Simulation summary

r²SCAN+D3(BJ) run on Sb6S2Se2Te5 [C2/m] finished: atomic volume = 30 Å3/atom
PBEsol+DMFT run on Ti4ReSe8 [C2/m] finished: largest screened d-shell local moment in the paramagnetic phase = 0.147 μB, maximum instantaneous local moment of a d shell = 1.551 μB, quasiparticle mass enhancement factor m*/mb = 1.118
DFT (r2SCAN) run on Y4V3GaO12 [P-1] finished: atomic volume = 11 Å3/atom
HISS run on Ru2B3 [P63/mmc] finished: atomic volume = 9 Å3/atom; vs lab value: volume = 9.36 Å³/atom (diffraction)